Computed values

Within r2SCAN-L, CsCl-type cobalt aluminide is found to have a volume of 11 Å³/atom. mohite (dicopper tin trisulfide) was studied in vdW-DF3-opt2, where its volume equals 20 Å³/atom. In experiments on it, the volume is 20.11 Å³/atom (diffraction). CrAs (Pnma) was studied in AM05, where its volume equals 14 Å³/atom. Experiment gives it a volume of 15.57 Å³/atom (diffraction). Pd3Pb (Pm-3m) was studied in DFT (PBEsol), where its volume equals 16 Å³/atom. Experimentally, it has a volume of 16.16 Å³/atom (diffraction). Within PET-OMat (a learned potential that was trained on PBE), at its own relaxed structure and not DFT's, alpha-Bi2O3 (P21/c) is found to have a volume of 17 Å³/atom. In the lab, Bi2O3 (P21/c) shows a volume of 16.47 Å³/atom (diffraction). Within HSE06 hybrid DFT, PrB6 (praseodymium hexaboride) (Pm-3m, no. 221) is found to have a volume of 10 Å³/atom. Experimentally, it has a volume of 10.00 Å³/atom (diffraction). A15 V3Ir (Pm-3n) was studied in SCAN, where its volume equals 13 Å³/atom. Measurements on V3Ir (Pm-3n) find a volume of 13.70 Å³/atom (diffraction). Within DFT-LDA, cesium hexaiodostannate double perovskite is found to have a volume of 40 Å³/atom. Experimentally, it has a volume of 43.67 Å³/atom (293 K, diffraction). CsSCN (cesium thiocyanate) (Pnma, no. 62) was studied in LAK, where its volume equals 26 Å³/atom. Experimentally, it has a volume of 26.31 Å³/atom (diffraction). Within AFQMC, InN (indium(III) nitride) (r2SCAN-optimized structure) (remark: in a supercell of 12 atoms, carried to the infinite crystal by the RPA) is found to have a volume of 15 Å³/atom. As measured, InN (P63mc) has a volume of 15.39 Å³/atom (diffraction). Within BEEF-vdW, cesium silver bismuth chloride double perovskite (Fm-3m, no. 225) is found to have a volume of 34 Å³/atom. Experiment gives it a volume of 31.43 Å³/atom (293 K, diffraction). Within PBE0, cubic spinel cadmium indate is found to have a volume of 14 Å³/atom. When it is measured, the volume is 13.75 Å³/atom (diffraction).